DFT-PBEsol predicts that orthorhombic ordered Hf0.5Ti0.5O2 (Pmc21) (+1.5% biaxial strain in the (100) plane, other dimensions held) (remark: without LO-TO splitting) has a highest optical phonon frequency at Γ of 945 cm^-1.
MACE-MPA-0 (machine-learned potential) predicts that orthorhombic LiGaAsCl (I212121) (remark: without LO-TO splitting) has a highest optical phonon frequency at Γ of 343 cm^-1.
MACE-MPA-0 (machine-learned potential) predicts that CuSO4 (F-43m) (remark: without LO-TO splitting) has a highest optical phonon frequency at Γ of 1014 cm^-1. Experiment gives CuSO4 (Pnma) a highest zone-centre phonon of 1195 cm⁻¹ (powder, Raman).
PBE+D3(BJ) gives cubic ordered Mg0.75Zn0.25O (Pm-3m) (+3.6% shear strain between [001] and [110]) (remark: without LO-TO splitting) a highest optical phonon frequency at Γ of 526 cm^-1.
MACE-MPA-0 (machine-learned potential) predicts that TiMoH (Cm) (remark: without LO-TO splitting) has a highest optical phonon frequency at Γ of 1472 cm^-1.
PET-MAD-S 1.6 (machine-learned potential) predicts that trigonal YScBN3 (P3m1) (remark: without LO-TO splitting) has a highest optical phonon frequency at Γ of 688 cm^-1.
MACE-MPA-0 (machine-learned potential) gives cubic LiLu4AlS8 (F-43m) (remark: without LO-TO splitting) a highest optical phonon frequency at Γ of 336 cm^-1.
DFT (r2SCAN) gives cubic actinium dihydride (Fm-3m) (remark: without LO-TO splitting) a highest optical phonon frequency at Γ of 941 cm^-1.
DFT-PBE predicts that orthorhombic TaW (Cmmm) (remark: without LO-TO splitting) has a highest optical phonon frequency at Γ of 192 cm^-1.
PBEsol+D3(BJ) predicts that tetragonal SnCdTe2 (P4/mmm) (remark: without LO-TO splitting) has a highest optical phonon frequency at Γ of 123 cm^-1.
SevenNet-l3i5 (machine-learned potential) predicts that orthorhombic In2Al2PSb3 (Pmm2) (remark: without LO-TO splitting) has a highest optical phonon frequency at Γ of 336 cm^-1.
DFT-PBEsol gives InGaAs2 (P3m1) (remark: without LO-TO splitting) a highest optical phonon frequency at Γ of 244 cm^-1.
PW91 gives rhombohedral ordered Sc0.5Al0.5N (R-3m) (+2% biaxial strain in the (11-20) plane) (remark: without LO-TO splitting) a highest optical phonon frequency at Γ of 646 cm^-1.
DFT (LDA) gives orthorhombic SrCaZr2O6 (Imm2) (at 10 GPa) (remark: without LO-TO splitting) a highest optical phonon frequency at Γ of 850 cm^-1.
CHGNet 0.3.0 (machine-learned potential) predicts that monoclinic ordered GeS0.5Te0.5 (Pm) (+4.5% shear strain between [001] and [010]) (remark: without LO-TO splitting) has a highest optical phonon frequency at Γ of 200 cm^-1.
EAM (force field) predicts that rhombohedral Fe2Co3Ni3 (R-3m) (remark: without LO-TO splitting) has a highest optical phonon frequency at Γ of 281 cm^-1.